{"compound": "Li2CaMgCl6", "space_group": "R3", "method": "DD-RSH-CAM", "calculated band gap [eV]": 8.86}
{"compound": "BeO", "space_group": "P42/mnm", "system": "-3% uniaxial strain along [100]", "expt.": "unstrained BeO (P42/mnm): volume = 6.97 Å³/atom (diffraction)", "method": "HSE06", "atomic volume [Å³ per atom]": 7.0}
{"compound": "InB3N4", "space_group": "Cm", "method": "HSE06", "calculated minimum direct band gap [eV]": 1.489}
{"compound": "Cu4ZnHgGe2S2Se6", "space_group": "Cm", "system": "(001) biaxial strain, ε = -1.5%", "method": "r²SCAN", "atomic volume [Å³ per atom]": 21.3}
{"compound": "zirconium titanium tin sulfide (ZrTi2SnS8)", "space_group": "C2/m", "method": "GFN1-xTB (tight binding)", "remark": "without LO-TO splitting", "highest Γ-point phonon frequency [1/cm]": 369}
{"compound": "SiClF3", "space_group": "Cmc2_1", "system": "pressure: 3 GPa", "method": "PBEsol+D3(BJ)", "effective mass of electrons [m₀]": 0.53}
{"compound": "Ir2CoPdSi2", "space_group": "P3m1", "method": "HISS", "net magnetization [Bohr magnetons per atom]": 0.33}
{"compound": "Hf6ZrTiN2", "space_group": "I4/mmm", "method": "PBEsol", "DOS near EF (about ±0.4 eV) [states/eV per atom]": 0.870}
{"compound": "Mo-Cr compound Mo3Cr5", "space_group": "P4/mmm", "method": "MVS", "DOS near EF (about ±0.2 eV) [states/eV per atom]": 0.649}
{"compound": "rubidium tantalum telluride (Rb3TaTe4)", "space_group": "I-43m", "system": "(001) biaxial strain, ε = +2.4%", "method": "PBEsol", "atomic volume [Å³ per atom]": 43.1}
{"compound": "V-Co compound V11Co", "space_group": "Immm", "system": "uniaxially strained by +2.4% along [001], zero transverse strain", "method": "r²SCAN", "⟨dNN⟩ [Å]": 2.556, "shortest V nearest-neighbour distance [Å]": 2.551, "distance from V to its farthest first-shell neighbor [Å]": 2.608}
{"compound": "Ag-Ga compound Ag8Ga", "space_group": "I4/mmm", "method": "MACE-MPA-0 (machine-learned potential)", "atomic volume [Å³ per atom]": 17.8}
{"compound": "C", "space_group": "C2/m", "expt.": "C (phase not stated): band gap = 5.5 eV (indirect)", "method": "r²SCANh", "calculated band gap [eV]": 4.57}
{"compound": "CrGaB2O6", "space_group": "R-3", "system": "up-up-down spin configuration", "method": "r²SCAN", "maximum local spin moment [μB]": 2.880, "energy relative to the ferromagnetically initialized state [meV per Cr atom]": 0.456}
{"compound": "Ba-Mg-In-Ga compound Ba3Mg3In2Ga", "space_group": "P-62m", "system": "(11-20) biaxial strain, ε = +1%", "method": "AM05", "calculated band gap [eV]": 0.00}
{"compound": "Yb-Co-In compound YbCoIn5", "space_group": "P4/mmm", "method": "PBEsol", "DOS near EF (about ±0.2 eV) [states/eV per atom]": 0.401}
{"compound": "Ir-Sn compound IrSn", "space_group": "R-3m", "expt.": "IrSn (P63/mmc): volume = 19.05 Å³/atom (diffraction)", "method": "HSE06", "atomic volume [Å³ per atom]": 17.7}
{"compound": "molybdenum nickel arsenide (MoNi9As2)", "space_group": "P4/mmm", "system": "(110) biaxial strain, ε = +1.2%", "method": "r²SCAN", "atomic volume [Å³ per atom]": 11.6}
{"compound": "In2GaAlAs4", "space_group": "I-42m", "method": "r²SCAN", "calculated minimum direct band gap [eV]": 0.769}
{"compound": "CsTlAu2I4", "space_group": "I222", "system": "on the lattice of RbTlAu2I4", "method": "r²SCAN", "calculated minimum direct band gap [eV]": 3.039}
{"compound": "rock salt AlN", "system": "-0.75% uniaxial deformation along [001]", "method": "TASK", "harmonic mean of the directional hole effective masses [m₀]": 0.616}
{"compound": "P2-NaCoO2", "space_group": "P63/mmc", "method": "PBEsol", "calculated minimum direct band gap [eV]": 0.865}
{"compound": "B2 MgLa", "space_group": "Pm-3m", "expt.": "volume = 31.17 Å³/atom (diffraction)", "method": "rVV10", "atomic volume [Å³ per atom]": 31.0}
{"compound": "Li2GeCl4", "space_group": "I4/mmm", "system": "on the lattice of Li2GeBr4", "method": "HSE06", "effective mass of electrons [m₀]": 0.30}